Calculated properties

Ga₂AlN₃ (gallium aluminum nitride) (space group Cmc2₁), carriers: holes
functional: a model fitted to full electron-phonon transport (PBEsol, on bands fitted to HSE06's, with spin-orbit coupling)
optimised power factor S²σ for hole doping (directional mean, model calibrated on full matrix elements): 29 μW/(cm K²)

TaRu₂ intermetallic (space group Pnma), (101) facet
functional: r2SCAN
electron work function: 4.4 eV

Ca₅V₃O₁₃ (calcium vanadium oxide) (space group P6₃/m)
functional: a learned potential, harmonic, on a structure that the potential relaxed and DFT didn't
minimum optical mode frequency at Γ from a machine-learning force field (MLFF, imaginary modes negative): -21 1/cm
MLIP highest zone-center phonon frequency without the non-analytical correction: 943 1/cm
lowest cell-doubling zone-boundary phonon frequency (MLIP, imaginary modes shown as negative): 25 1/cm
largest imaginary phonon frequency from a machine-learning potential (given as negative, 0 if none): -21 1/cm
MLIP maximum phonon frequency: 943 1/cm

Rb₃SeS₂ (space group P6̄2m)
functional: perturbation theory (r2SCAN)
ε_∞ (AMSET input): 3.1

orthorhombic PdSe2 (space group Pbca)
functional: r2SCAN+rVV10
mean atomic volume: 22 Å^3/atom
expt.: volume 21.20 Å³/atom (diffraction)

ZnSiAsP (space group I2₁2₁2₁)
functional: r2SCAN+rVV10
phononic thermal conductivity κ_ph parallel to the crystallographic a axis at 300 K from the BTE at the r2SCAN level: 21.42 W/mK
lattice thermal cond. κ_latt ∥ b (T = 300 K, r2SCAN, Boltzmann eq.): 20.76 W/mK
phonon thermal conductivity along the c axis at 300 K from r2SCAN Boltzmann transport calculations: 19.70 W/mK
MFP below which phonons contribute 50% of κ_lat at 300 K (r²SCAN, BTE): 332.4 nm
isotope-pure κ_ph at T = 300 K, averaged over directions (BTE, r2SCAN): 21.37 W/mK
4ph scattering rate Γ_4ph normalised by the total rate for heat-carrying modes at 300 K (BTE with r2SCAN force constants): 6.9 %

SrPd₂Al₅ intermetallic (space group Immm)
functional: r2SCAN, with independent particles
k (film, λ = 193 nm): 1.58
Re(ñ) of the film at 193 nm: 0.95
layer thickness d (OD = 3, λ = 193 nm): 72 nm

CdSb₄Te₇ (space group P3̄m1)
functional: r2SCAN+D4
magnetic moment: 0.0 Bohr magnetons per atom

TiNb₂C₃ (titanium niobium carbide) (space group P3̄m1)
functional: r2SCAN
shear modulus of elasticity: 211 GPa
Young's modulus of elasticity: 511 GPa

AgGaTe₂ (silver gallium telluride) (space group I4̄2d)
functional: r2SCAN+rVV10, from the elastic constants
polycrystalline longitudinal sound velocity: 3.49 km s⁻¹
polycrystalline shear wave velocity v_s: 1.71 km s⁻¹
elastic Debye temperature: 182 K
expt.: longitudinal speed of sound 2.99 km/s, Debye temperature 182 K (calorimetric, low-temperature heat capacity)

AuPS₄ (space group P1̄)
functional: an independent-particle absorption spectrum (r2SCAN, shifted to HSE06's gap)
calculated absorption onset offset E_onset − E_g: 0.50 eV
birefringence at 589 nm: 1.030
index of refraction n for 589 nm light: 2.80

LaV₃O₉ (lanthanum vanadium oxide) (space group P2₁/m), (001) facet
functional: r2SCAN
VBM depth below vacuum: 7.8 eV

Sb₂TeBr (space group R3̄m)
functional: r2SCAN+rVV10
K_0: 23 GPa

SbSe₂(112̄2) surface (space group P3̄m1)
functional: r2SCAN+rVV10
electron work function: 4.7 eV

Ti₃GeO₈ (space group Immm)
functional: G0W0 with the Bethe-Salpeter equation (from r2SCAN)
calculated G0W0+BSE optical gap: 2.90 eV
lowest direct exciton energy (G0W0+BSE): 2.90 eV
calculated exciton binding energy included in the optical gap: 0.25 eV

Lu₃Ni₆Al₂ intermetallic (space group Im3̄m), pair: Al Ni
functional: PET-OMATPES, in a cluster expansion on structures that the potential relaxed and DFT didn't
remark: or higher
T for full site disorder (MLIP-based CE): 4000 K